formula & space group & case & theory & remark & result & observed \\
\hline
NaBe2Zn2P3 & C2/m & R-3m order with 67% unlike pairs & HLE16 & - & optical transition energy (median) 4.993 eV & - \\
Li2BaGeS3Se & Cm & - & r²SCAN & - & calculated direct gap E$_g$,dir 2.328 eV & - \\
Cr$_3$Au$_5$ & Cmmm, orthorhombic & P = 4 GPa & HSE & not the ground state & calculated band gap 0.00 eV & - \\
Cs2PbO2 & P-1 & - & optB88-vdW & doubtful: it includes the strain energy of another functional's geometry & formation energy per atom -1.55 eV atom⁻¹ & - \\
Nb2AlC & P63/mmc & on the lattice of Zr2AlC & HSE & - & elastic stiffness c33 143.3 GPa; elastic stiffness c44 81.79 GPa; Poisson's ratio (Voigt–Reuss–Hill average) 0.097; polycrystalline longitudinal elastic wave velocity v$_l$ 5.707 km/s; shear sound speed (polycrystalline) 3.813 km/s; elastic Debye temperature θ$_D$ 480.2 K & unstrained Nb2AlC (P63/mmc): Poisson's ratio = 0.21 (polycrystal, ultrasonic speeds of sound), longitudinal speed of sound = 7.125 km/s (polycrystal, ultrasonic speeds of sound), transverse speed of sound = 4.306 km/s (polycrystal, ultrasonic speeds of sound), Debye temperature = 577 K (polycrystal, from elastic constants, ultrasonic speeds of sound) \\
Mo$_4$Te$_7$Se & Cm, monoclinic & -2.4% equibiaxial strain in (100) & HSE06@PBE & - & calculated direct gap E$_g$,dir 1.195 eV & - \\
beta-NaFeO2-type magnesium silicon nitride & - & uniaxial strain ∥ [001]: +1.6%, transverse dimensions constant & TASK & - & electron effective mass m* 0.37 m0 & - \\
C$_{18}$H$_{10}$Cl$_2$O$_2$S$_2$ & P$\bar{1}$, triclinic & uniaxially strained by -2.4% along [100] & r²SCAN+D3(BJ) & - & lattice constant a 3.734 angstrom; b-axis length 8.789 angstrom; unit-cell edge length c 11.29 angstrom; ρ$_{calc}$ 1.772 g/cc; average nearest-neighbour interatomic distance 1.266 angstrom; shortest H–X distance (X in the first shell) 1.080 angstrom & C18H10Cl2O2S2 (P-1): a = 3.861, b = 8.825, c = 11.232 Å (single crystal, 130 K, single-crystal X-ray diffraction, on the paper's own axes) \\